Calculated properties

We ran DFT-PBEsol on monoclinic Na5InS4 (P2_1/m) (under biaxial strain of -0.75% in the (010) plane) and found that its electron effective mass is 0.27 m₀. When Ga2SbAs (P-4m2) (+3% biaxial strain in the (100) plane) is calculated with DFT (LDA), the V/N is 26 A^3/atom. When rhombohedral Ti2TaNbN4 (R3m) (under biaxial strain of -1.6% in the (0001) plane) is calculated with PET-OMAD-S (machine-learned potential), the strain energy is 6.102 meV atom⁻¹ and the average in-plane stress (tensile positive) is -6.129 GPa. When orthorhombic Pb2FeTaO6 (Pmm2) (under biaxial strain of +2% in the (010) plane, other dimensions fixed) is calculated with rSCAN (remark: not the ground state), the magnetic moment is 0.5 μB/atom. When rhombohedral AgBiPI (R3m) is calculated with DFT (LDA), the softest optical mode frequency at q = 0 (negative if unstable) is 64.56 cm⁻¹. We ran WC on tetragonal Cd2SSe (P4/mmm) (pressure: 2 GPa) (remark: doubtful) and found that its DOS near EF (about ±0.2 eV) is 0.120 states/eV per atom. We ran GFN1-xTB (tight binding) on zinc-blende SiGe (under biaxial strain of +1% in the (001) plane) and found that its strain energy is 1.646 meV atom⁻¹ and its average in-plane stress (tensile positive) is 1.113 GPa. When Ni2In-type Co2Ge is calculated with SCAN (remark: doubtful: it includes the strain energy of another functional's geometry), the formation energy per atom is 0.0 eV/atom. We ran rev-vdW-DF2 on hexagonal WMoS4 (P-6m2) and found that its softest optical mode frequency at q = 0 (negative if unstable) is 30.20 cm⁻¹. When AlN (Fm-3m) (at 3 GPa) is calculated with DFT-PBEsol, the lattice parameter a is 4.030 Å, the mass per unit volume is 4.160 g/cm^3, the average nearest-neighbor distance is 2.015 Å, the min. N–1NN distance is 2.015 Å, the maximum first-shell N–neighbour separation r_max is 2.015 Å and the volumetric change is -1.104 %. Measurements on AlN (Fm-3m) at ambient pressure find a = 4.045 Å (powder). Measurements on AlN (phase not stated) at ambient pressure find a density of 3.26 g/cm³ (298 K, hexagonal). When tetragonal WSi2 is calculated with DFT-r2SCAN (remark: without LO-TO splitting), the highest-frequency Γ mode without LO–TO splitting is 457 cm⁻¹. In experiments on WSi2 (I4/mmm), the highest zone-centre phonon is 450 cm⁻¹ (film, Raman scattering). We ran DFT-PBE on TaW2Fe9 (R-3m) and found that its highest spin moment of any atom is 0.970 μB.